First-principles data

## Cu2AlBSe4 [I-4], -3% uniaxial strain along [001]
DFT-HSE06 results
calculated energy band gap: 2.52 eV

## rhombohedral strontium fluorotitanate (SrTiF6) [R-3m, rhombohedral], -2.25% biaxial strain in the (0001) plane
MACE-MPA-0 (machine-learned potential) results
V/N: 13.5 Å^3/atom

## tetragonal PoGa2S4 [I4/m, tetragonal]
DFT-HSE06 results
calculated energy band gap: 2.52 eV

## orthorhombic VPd2 [Immm, orthorhombic], -2.4% uniaxial strain along [001]
r²SCAN+SOC results
DOS within ~0.2 eV of EF: 0.807 states/eV per atom
mean Fermi speed: 4.188 10⁵ m/s
E(ε) − E(0): 5.065 meV per atom
σ_uniaxial (tensile > 0): -4.957 GPa

## delafossite copper(I) gallium oxide [R-3m, rhombohedral], +1.6% uniaxial strain along [0001], other dimensions held
MACE-MPA-0 (machine-learned potential) results
E(ε) − E(0): 3.466 meV per atom
σ_uniaxial (tensile > 0): 5.939 GPa

## tetragonal SrMgAg [I4/mmm, tetragonal]
PBEsol+SOC results
DOS within ~0.2 eV of EF: 0.714 states/eV per atom

## spinel dimagnesium silicate
PBEsol+D3(BJ) results
calculated energy band gap: 5.07 eV
expt.: Mg2SiO4 (forsterite, Pnma): band gap = 8.4 eV (single crystal)

## hexagonal Nb4AuZnC2 [P-6m2, hexagonal]
DFT-HSE06 results
calculated energy band gap: 0.00 eV

## rhombohedral CsK2InCl6 [R3, rhombohedral], -2% biaxial strain in the (0001) plane
DFT-r2SCAN results
V/N: 34.2 Å^3/atom

## tetragonal PdNiSn4 [P4/mmm, tetragonal]
DFT-r2SCAN results
resistivity ρ at 300 K: 11.5 μΩ-cm

## hexagonal RbCd5 [P6/mmm, hexagonal], on the lattice of RbAu5
DFT-r2SCAN results
c-axis resistivity–mean free path product: 9.563 10⁻¹⁶ Ω m²

## monoclinic HgSb2Se2Cl2 [C2/m, monoclinic], +2.4% biaxial strain in the (001) plane, other dimensions held
DFT-r2SCAN results
lowest zone-center optical phonon frequency (negative if imaginary): -58.75 cm-1
relative permittivity εr (electronic contribution, averaged over directions): 7.271
n∞ (orientational average): 2.696

## WMoRuPt [Pmmm]
optPBE-vdW results
DOS within ~0.2 eV of EF: 0.606 states/eV per atom
mean Fermi speed: 5.576 10⁵ m/s

## rhombohedral Tl3VSe3S [R3m, rhombohedral]
vdW-DF2 results
V/N: 33.0 Å^3/atom

## orthorhombic Y2OS2 [Cmc21, orthorhombic]
r²SCAN+D3(BJ) results
calculated energy band gap: 2.63 eV

## tetragonal copper aluminum selenide (CuAlSe2) [P42/m, tetragonal]
r²SCANh results
V/N: 26.4 Å^3/atom
expt.: CuAlSe2 (I-42d): volume = 21.54 Å³/atom (diffraction)

## orthorhombic K4SiGeP4 [I222, orthorhombic], -2% uniaxial strain along [001]
PET-MAD-S 1.6+D3(BJ) (machine-learned potential) results
E(ε) − E(0): 1.627 meV per atom
σ_uniaxial (tensile > 0): -1.000 GPa

## hexagonal Mn3Ge [P63/mmc], +0.8% biaxial strain in the (0001) plane
LDA (VWN) results
calculated energy band gap: 0.00 eV
expt.: unstrained Mn3Ge (phase not stated): band gap = 0 eV (a metal, no gap)

## rhombohedral Ga8PAs7 [R3m, rhombohedral]
DFT-r2SCAN results
density: 5.153 g/cm3
average nearest-neighbor distance ⟨dNN⟩: 2.434 Å
length of lattice vector a: 3.988 Å
unit-cell parameter c: 78.14 Å
average of the 4 shortest interatomic distances from the Ga site: 2.442 Å

## tetragonal Zn4IrCu [I4/mmm, tetragonal]
DFT-PBEsol results
remark: without LO-TO splitting
top zone-centre optical mode: 284 cm-1

## tetragonal Ca4SnP [P4/mmm, tetragonal]
PET-MAD-S 1.6 (machine-learned potential) results
V/N: 31.1 Å^3/atom

## tetragonal V2AgGa [P4/mmm, tetragonal]
DFT-PBEsol results
⟨ρλ⟩ (orientational average): 8.328 10⁻¹⁶ Ω m²
ρλ figure of merit for basal-plane transport: 6.869 10⁻¹⁶ Ω m²
c-axis resistivity–mean free path product: 14.48 10⁻¹⁶ Ω m²
Hill-averaged Poisson ratio: 0.366

## tetragonal HfIr [P4/mmm, tetragonal]
DFT (LDA) results
calculated energy band gap: 0.00 eV

## orthorhombic Sr2AlAu [Amm2, orthorhombic]
DFT-PBEsol results
heat of formation: -0.45 eV per atom

## hexagonal SrPd2In [P63/mmc, hexagonal], -1% uniaxial strain along [11-20]
PET-OMat-S (machine-learned potential) results
lowest zone-center optical phonon frequency (negative if imaginary): 37.58 cm-1

## In4S2Te3Se [P1], +2% biaxial strain in the (010) plane, other dimensions held
GLLB-SC results
calculated energy band gap: 2.11 eV

## ScBr2I [C2/m]
DFT-r2SCAN results
remark: doubtful: the gap is so narrow that the bands may be crossed or inverted
calculated lowest direct band-gap energy E_dir: 0.118 eV

## hcp Sn [P63/mmc]
DFT-PBEsol results
density: 7.536 g/cm3
average nearest-neighbor distance ⟨dNN⟩: 3.311 Å
length of lattice vector a: 3.354 Å
unit-cell parameter c: 5.371 Å
average of the 12 shortest interatomic distances from the Sn site: 3.332 Å
expt.: Sn (phase not stated): density = 7.3 g/cm³ (293 K, higher of two allotrope values)

## hexagonal yttrium monoaluminate (YAlO3) [P63cm, hexagonal]
DFT-r2SCAN results
V/N: 11.7 Å^3/atom
expt.: YAlO3 (P63/mmc): volume = 12.34 Å³/atom (diffraction)

## trigonal BeZn2SeTe2 [P3m1, trigonal]
TM results
calculated lowest direct band-gap energy E_dir: 1.143 eV

## orthorhombic InGaS3 [Cmc21, orthorhombic]
r²SCAN+D3(BJ)+SOC results
calculated energy band gap: 2.29 eV
expt.: InGaS3 (P61): band gap = 2.73 eV (imaging spectroscopic ellipsometry)

## rhombohedral Rb4MgP2 [R-3m, rhombohedral]
HISS results
lowest zone-center optical phonon frequency (negative if imaginary): 39.07 cm-1